Computed values

Compound  Space group  Theory  Heat of formation [eV per atom]  lab value
Si₃W₂  I4/mmm  GGA-PBEsol  -0.2  -
AlCuTi₂  P3m1  GGA-PBEsol  -0.1  -
CaGa₂  P6₃/mmc  GGA-PBEsol  -0.5  formation enthalpy -116 kJ/mol (give or take 0.05, at 298 K, by liquid-gallium solution calorimetry)
Au₂CuIn  P6̄m2  GGA-PBEsol  0.0  -